1. Ti [Fm-3m]: GFN1-xTB (tight binding) mean atomic volume 18.3 Å^3/atom; vs experiment: Ti (P63/mmc): volume 17.66 Å³/atom (diffraction)
2. D022 TiAl3 [I4/mmm], at 6 GPa: PET-OMAD-S (machine-learned potential) bulk modulus 123 GPa; vs experiment: TiAl3 (tI8, I4/mmm) at ambient pressure: bulk modulus 105.6 GPa (polycrystal, average of single-crystal constants)